Computed values

We ran DFT (PBEsol) on WMoB₄ in P3̄m1, no. 164 ((0001) biaxial strain, ε∥ = +2.4%, ε⊥ = 0) and found that its calculated E_gap is 0.00 eV.
We ran HSE03 on Sc2InBN4 in R-3m and found that its calculated E_gap is 2.24 eV.
We ran DFT-LDA on In₂Al₄N₅Sb in P3m1, no. 156 ((0001) biaxial strain, ε∥ = +2%, ε⊥ = 0) and found that its calculated E_gap is 0.00 eV.
We ran HSE06@PBE on LiLa₄AuO₈ in Cmmm, no. 65 (under uniaxial strain of +1.5% in the [001] direction) and found that its calculated E_gap is 3.41 eV.
When Pd₃AgAuIn in P3m1, no. 156 (constrained to the Pd₃AgCuIn lattice) is calculated with DFT (PBEsol), the calculated E_gap is 0.00 eV.
We ran rev-vdW-DF2 on Ge3Hf3N8 in P-6 (-2% biaxial strain in the (0001) plane) and found that its calculated E_gap is 1.46 eV.
When Pb₂ZrTiO₆ (PZT 50/50) in P4/mmm, no. 123 is calculated with r2SCAN meta-GGA, the calculated E_gap is 2.00 eV.
When vacancy-ordered double perovskite cesium hexaiodotellurate is calculated with HSE06 hybrid DFT, the calculated E_gap is 2.09 eV. Measurements on it find an optical gap of 1.59 eV (UV-vis reflectance).